{"formula": "TiWSe4", "sg": "P2/m, #10", "xc": "HSE", "computed bandgap energy [eV]": 0.0}
{"formula": "Hg3Bi2S2Cl8", "sg": "C2/m, #12", "case": "+1.6% biaxial strain in the (100) plane, other dimensions held", "xc": "HSE06@PBE", "computed bandgap energy [eV]": 3.9, "observed": "unstrained Hg3Bi2S2Cl8 (C2/m): band gap 3.26 eV (optical measurement)"}
{"formula": "CdMg3Se2Te2", "sg": "R3m, #160", "case": "at 2 GPa", "xc": "vdW-DF-C09", "computed bandgap energy [eV]": 1.4}
{"formula": "Na2H4AlO4Cl", "sg": "P4/nmm", "xc": "DD-r²SCANH", "computed bandgap energy [eV]": 9.1}
{"formula": "YTeF", "sg": "P63/mmc", "xc": "HSE", "computed bandgap energy [eV]": 1.2}
{"formula": "Pd4Ag2ZnGa", "sg": "P4/mmm", "case": "on the lattice of Pd4Ag2ZnHg", "xc": "r²SCAN", "computed bandgap energy [eV]": 0.0}
{"formula": "gold(III) chloride", "sg": "P21/c, #14", "xc": "RS-DDH", "computed bandgap energy [eV]": 2.6}
{"formula": "MgIn2Se2S2", "sg": "C2", "xc": "HSE", "computed bandgap energy [eV]": 2.4}
{"formula": "YCuSnS3", "sg": "P21/m, #11", "case": "-1.5% biaxial strain in the (001) plane", "xc": "HSE", "computed bandgap energy [eV]": 2.1}
{"formula": "FeCo9Ni2", "sg": "P3m1, #156", "xc": "r²SCAN", "computed bandgap energy [eV]": 0.0}
{"formula": "NbMoO5", "sg": "Pmma, #51", "xc": "HSE", "computed bandgap energy [eV]": 0.0}
{"formula": "Mn2SeTe", "sg": "P3m1, #156", "case": "on the lattice of Cd2SeTe", "xc": "r²SCAN+rVV10", "computed bandgap energy [eV]": 0.5, "observed": "Mn2SeTe (alloy, P63mc): band gap 2.7 eV (film, UV-visible optical transmission)"}
{"formula": "BaMg2Si2O7", "sg": "C2/c, #15", "case": "-2% uniaxial strain along [100]", "xc": "r²SCAN", "computed bandgap energy [eV]": 5.5}
{"formula": "PtCoGa", "sg": "C2/m", "xc": "DFT-LDA", "computed bandgap energy [eV]": 0.0}
{"formula": "Sr2Ni6Sn", "sg": "C2/m, #12", "case": "+1% uniaxial strain along [100], other dimensions held", "xc": "MGGAC", "computed bandgap energy [eV]": 0.0}
{"formula": "Cu2SrSe2", "sg": "P-3m1", "xc": "HSE", "computed bandgap energy [eV]": 1.7}
{"formula": "Bi2Sb4SeTe8", "sg": "Cm", "case": "+3.6% biaxial strain in the (001) plane", "xc": "GW (G₀W₀@r²SCAN)", "computed bandgap energy [eV]": 0.3}
{"formula": "Mn2Ga5", "sg": "P4/mbm", "case": "+1.2% biaxial strain in the (110) plane", "xc": "HSE", "computed bandgap energy [eV]": 0.0}
{"formula": "Nb2WHfO8", "sg": "Cmmm, #65", "xc": "HSE", "remark": "doubtful", "computed bandgap energy [eV]": 0.5}
{"formula": "TiSHCl", "sg": "R3m", "xc": "HSE06+D3", "computed bandgap energy [eV]": 2.1}
{"formula": "RbMnS2", "sg": "I-4m2, #119", "xc": "SCAN", "remark": "not the ground state", "computed bandgap energy [eV]": 0.0}
{"formula": "SrTiNiAs2", "sg": "I-4m2, #119", "case": "on the lattice of SrVNiAs2", "xc": "HSE", "remark": "doubtful", "computed bandgap energy [eV]": 0.4}
{"formula": "HfTiSi4", "sg": "F222", "case": "+2.4% biaxial strain in the (001) plane, other dimensions held", "xc": "GGA-PBEsol", "computed bandgap energy [eV]": 0.0}
{"formula": "HfZrSi4C6", "sg": "Cm, #8", "case": "+2% biaxial strain in the (001) plane", "xc": "GW (G₀W₀@r²SCAN)", "computed bandgap energy [eV]": 1.0}